Simulation summary

crystal  symmetry  system  functional  result  measured
Ca2S5SeZn4  No. 156  -  HISS  calculated smallest valence-to-conduction band gap at the same k-point 2.779 eV  -
GaTe  No. 166  -1.5% uniaxial strain along [11-20]  TM  calculated smallest valence-to-conduction band gap at the same k-point 0.880 eV  GaTe (P63/mmc): smallest direct gap = 1.45 eV (film, optical transmission)
h-BN  -  +3.6% uniaxial strain along [1-100], other dimensions held  DFT-LDA  calculated smallest valence-to-conduction band gap at the same k-point 4.258 eV  BN (hexagonal layered, P63/mmc): smallest direct gap = 6.36 eV (film, 300 K, photocurrent excitation spectroscopy)
AlAs3Ga2  No. 119  +1% biaxial strain in the (001) plane  HSE06 hybrid DFT  calculated smallest valence-to-conduction band gap at the same k-point 1.603 eV  -
PtSSi  No. 29  -  HSE06 hybrid DFT  calculated smallest valence-to-conduction band gap at the same k-point 2.298 eV; m_h* (harmonic average over directions) 0.378 m_e  -
Al2AsIn2PSb2  No. 42  +1% uniaxial strain along [100]  HSE06 hybrid DFT  calculated smallest valence-to-conduction band gap at the same k-point 0.928 eV; E_strained − E_unstrained 0.750 meV atom⁻¹; uniaxial stress (tension positive) 0.858 GPa  -
O5Ta2  No. 59  -3% uniaxial strain along [010]  vdW-DF-cx  calculated smallest valence-to-conduction band gap at the same k-point 3.083 eV  unstrained O5Ta2 (Amm2): band gap = 4.0 eV (powder, diffuse reflectance)
In2Ga2BAs5  I-4m2  +4.5% uniaxial strain along [110]  HISS  calculated smallest valence-to-conduction band gap at the same k-point 0.721 eV; E_strained − E_unstrained 12.85 meV atom⁻¹; uniaxial stress (tension positive) 4.230 GPa  -
BrCl3CsRbTl2  No. 6  -  RS-DDH  calculated smallest valence-to-conduction band gap at the same k-point 5.495 eV  -
Mo3SSe4Te  Cm  -3.6% biaxial strain in the (100) plane  optB86b-vdW  calculated smallest valence-to-conduction band gap at the same k-point 1.218 eV  -
HgI6Mg2  No. 12  -  HSE06 hybrid DFT  calculated smallest valence-to-conduction band gap at the same k-point 2.339 eV  -
AgCl5Li4  No. 160  -2% uniaxial strain along [1-100]  HSE12s  calculated smallest valence-to-conduction band gap at the same k-point 4.391 eV  -